{"formula": "Sr2LaTaO6", "sg": "#14", "xc": "DFT-r2SCAN", "volume [Å³/atom]": 15.1}
{"formula": "C6H3O2NCl2", "sg": "#11", "expt.": "volume = 13.26 Å³/atom (293 K, diffraction)", "xc": "r2SCAN+D4", "volume [Å³/atom]": 12.6}
{"formula": "Mn4GeS2", "sg": "#139", "xc": "DFT-r2SCAN", "volume [Å³/atom]": 19.4}
{"formula": "AlHfTaO6", "sg": "#12", "xc": "DFT-PBE", "volume [Å³/atom]": 12.7}
{"formula": "LiSrVF6", "sg": "P-31c", "xc": "r2SCAN+U", "volume [Å³/atom]": 13.6}
{"formula": "AlO(OH)", "sg": "#8", "expt.": "AlO(OH) (Pnma): volume = 7.38 Å³/atom (diffraction)", "xc": "PBE0", "volume [Å³/atom]": 7.2}
{"formula": "BaIrZn4", "sg": "#63", "xc": "DFT-r2SCAN", "volume [Å³/atom]": 19.6}
{"formula": "BaPbSiO3(SeO3)", "sg": "Cm", "xc": "DFT-r2SCAN", "volume [Å³/atom]": 16.1}
{"formula": "LaRh4In4", "sg": "I4/mmm", "xc": "DFT-r2SCAN", "volume [Å³/atom]": 19.5}
{"formula": "Fe2V4O13", "sg": "#83", "expt.": "Fe2V4O13 (P21/c): volume = 14.66 Å³/atom (diffraction)", "xc": "DFT-r2SCAN", "volume [Å³/atom]": 21.2}
{"formula": "AgCd2GaO4", "sg": "#164", "xc": "DFT-r2SCAN", "volume [Å³/atom]": 14.1}
{"formula": "LiCrTe2", "sg": "P-3m1", "xc": "r2SCAN+rVV10", "volume [Å³/atom]": 23.1}
{"formula": "Cs2Pd3S4", "sg": "#69", "expt.": "Cs2Pd3S4 (C2/m): volume = 25.94 Å³/atom (diffraction)", "xc": "DFT-r2SCAN", "volume [Å³/atom]": 27.0}
{"formula": "Na3CuF4", "sg": "#5", "xc": "r2SCAN+rVV10", "volume [Å³/atom]": 12.6}
{"formula": "ZnCoSi2O6", "sg": "#15", "xc": "r2SCAN+U", "volume [Å³/atom]": 11.0}
{"formula": "NHCl4", "sg": "#2", "xc": "r2SCAN+rVV10", "volume [Å³/atom]": 21.4}
{"formula": "LiAlSi3O8", "sg": "#5", "xc": "DFT-r2SCAN", "volume [Å³/atom]": 13.5}
{"formula": "SnO", "sg": "#61", "expt.": "SnO (P4/nmm): volume = 18.13 Å³/atom (296 K, diffraction)", "xc": "r2SCAN+rVV10", "volume [Å³/atom]": 19.6}
{"formula": "Ti3Hg2Cd3B4", "sg": "#187", "xc": "DFT-r2SCAN", "volume [Å³/atom]": 14.5}
{"formula": "Fe5Pt3N", "sg": "I-4m2", "xc": "DFT-r2SCAN", "volume [Å³/atom]": 12.6}
{"formula": "W2Se7", "sg": "#156", "xc": "r2SCAN+rVV10", "volume [Å³/atom]": 23.1}
{"formula": "CeCoSi", "sg": "P4/nmm", "case": "no spin", "xc": "DFT-r2SCAN", "volume [Å³/atom]": 17.8}
{"formula": "ZrOsH3", "sg": "#63", "xc": "DFT-r2SCAN", "volume [Å³/atom]": 9.0}
{"formula": "KNiPS4", "sg": "#136", "xc": "r2SCAN+rVV10", "volume [Å³/atom]": 25.6}